DFT-PBEsol run on SrTaNO2 in Pmc21 finished: atomic volume = 13.1 Å^3/atom
PBEsol+D3(BJ) run on NaBeP in P4/nmm finished: atomic volume = 14.8 Å^3/atom
PET-MAD-S 1.6 (machine-learned potential) run on Ag8Al in I4/mmm finished: atomic volume = 17.2 Å^3/atom
optB86b-vdW run on Hf3AuN in Pm-3m finished: atomic volume = 16.8 Å^3/atom
DFT-r2SCAN run on Cd2MgO6Zn3 in P31m finished: atomic volume = 13.2 Å^3/atom
MACE-MPA-0 (machine-learned potential) run on SrAuSbTe3 in P21/m finished: atomic volume = 32.7 Å^3/atom
DFT-PBEsol run on AlAs3BGa in Imm2 (remark: doubtful: it relaxed to a cell whose proportions differ from the given one's by over 8%) finished: atomic volume = 19.5 Å^3/atom
rigid-ion Morse (force field) run on orthorhombic-I O2Zr finished: atomic volume = 11.4 Å^3/atom; vs observed: O2Zr (P21/c): volume = 11.72 Å³/atom (diffraction)
DFT-HSE06 run on Cl4CrCs2I2In in I4/mmm finished: atomic volume = 36.2 Å^3/atom
MACE-MPA-0 (machine-learned potential) run on NiRuSn2Ta2 in I-42d finished: atomic volume = 18.8 Å^3/atom
DFT-PBEsol run on AgF3 in Pnma finished: atomic volume = 16.2 Å^3/atom
PET-OMAD-S (machine-learned potential) run on CuGaIn2 in P4/mmm finished: atomic volume = 19.4 Å^3/atom
PET-OMat-S (machine-learned potential) run on Cu3Pd8 in C2/m finished: atomic volume = 14.4 Å^3/atom
DFT-r2SCAN run on Ga4InN4Sb in Cm finished: atomic volume = 14.8 Å^3/atom
DFT-PBEsol run on O8SrV3 in C2/m finished: atomic volume = 14.0 Å^3/atom
DFT-r2SCAN run on Ca3Mg2AgTl6Al3 in F222 finished: atomic volume = 25.2 Å^3/atom
DFT-r2SCAN run on K2LiP in Cmcm finished: atomic volume = 27.4 Å^3/atom
SG4 run on Cs2Se4Sn2Sr in C2/m finished: atomic volume = 34.0 Å^3/atom
DFT-PBEsol run on ordered Sc2In0.5Al0.5 in P-6m2 finished: atomic volume = 21.5 Å^3/atom
PET-OMat-S (machine-learned potential) run on Al5As3Se3 in Pmm2 finished: atomic volume = 24.8 Å^3/atom
r2SCAN+D3(BJ) run on HfZrIr2W2 in Imm2 finished: atomic volume = 17.2 Å^3/atom
DFT-PBEsol run on Ta2Te5Se3 in Pm finished: atomic volume = 26.2 Å^3/atom
DFT-PBEsol run on Ti5Zn4Al in P4/mmm finished: atomic volume = 15.0 Å^3/atom
DFT (LDA) run on ZnGaNO in Pmc21 finished: atomic volume = 11.3 Å^3/atom